With HSE06 hybrid DFT, we obtain for rhombohedral Pb2MgSn2S5 [#166] a mean atomic volume of 24.0 Å³ per atom.

With N12, we obtain for orthorhombic TaVSn [#74] a mean atomic volume of 17.1 Å³ per atom.

Calculations on monoclinic HgP2 [#12] with rev-vdW-DF2 yield a mean atomic volume of 22.3 Å³ per atom.

With vdW-DF3-opt1, we obtain for YScAuAg [F-43m] a mean atomic volume of 21.0 Å³ per atom.

Calculations on cubic Pd2Al3Sn [#224] with HSE06 hybrid DFT yield a mean atomic volume of 18.3 Å³ per atom.

With r²SCAN+SOC, we obtain for tetragonal Ti4Ni4In2BiSb [#82] (-1.5% biaxial strain in the (001) plane) a mean atomic volume of 17.1 Å³ per atom.

Calculations on Zr2VRe [R-3m] with DFT (PBEsol) yield a mean atomic volume of 17.7 Å³ per atom.

Calculations on MoNi5 [Cmmm] with DFT (PBEsol) yield a mean atomic volume of 11.1 Å³ per atom.

Calculations on monoclinic Tl2SnMg2Te4 [#12] with PET-OMat-S (machine-learned potential) yield a mean atomic volume of 34.5 Å³ per atom.

With HSE06 hybrid DFT, we obtain for tetragonal MgIn2SnAs4 [#121] (+1.5% biaxial strain in the (001) plane) a mean atomic volume of 28.4 Å³ per atom.

With r²SCANh, we obtain for In4PAsSb2 [Pmm2] a mean atomic volume of 30.7 Å³ per atom.

With r²SCAN-L, we obtain for L21 MnCo2Al (+1.6% biaxial strain in the (001) plane) a mean atomic volume of 11.5 Å³ per atom.

With HSE06 hybrid DFT, we obtain for tetragonal Ta7Pt [#139] a mean atomic volume of 17.5 Å³ per atom.

Calculations on rhombohedral Na2LaTlI6 [#146] (at 2 GPa) with PET-OMAD-S (machine-learned potential) yield a mean atomic volume of 36.8 Å³ per atom.

With WC, we obtain for NbAl5 [Amm2] a mean atomic volume of 16.2 Å³ per atom.

Calculations on rhombohedral CO2 [#167] with PET-OMAD-S+D3(BJ) (machine-learned potential) yield a mean atomic volume of 14.8 Å³ per atom. Experimentally, CO2 (Pa-3) has a volume of 14.82 Å³/atom (150 K, diffraction).

With MS2, we obtain for Mg2LaAg [F-43m] a mean atomic volume of 24.1 Å³ per atom.

With PET-OMat-S (machine-learned potential), we obtain for tetragonal Pt2Ag2Zn [#139] a mean atomic volume of 16.0 Å³ per atom.

Calculations on orthorhombic Sr2CdSb2 [#36] with PET-OMat-S (machine-learned potential) yield a mean atomic volume of 34.6 Å³ per atom.

With r2SCAN meta-GGA, we obtain for rhombohedral Sr3La4O9 [#146] a mean atomic volume of 18.6 Å³ per atom.

With DFT (PBEsol), we obtain for cubic LiPtAl2 [#225] a mean atomic volume of 13.8 Å³ per atom. As measured, it has a volume of 13.44 Å³/atom (diffraction).

With r2SCAN meta-GGA, we obtain for orthorhombic TiPd3Au2 [#65] a mean atomic volume of 15.7 Å³ per atom.

Calculations on rhombohedral TlSbTe2 [#160] with HISS yield a mean atomic volume of 34.1 Å³ per atom. Experimentally, TlSbTe2 (R-3m) has a volume of 32.93 Å³/atom (diffraction).

Calculations on trigonal SrHgCu2As2 [#164] with r2SCAN meta-GGA yield a mean atomic volume of 20.0 Å³ per atom.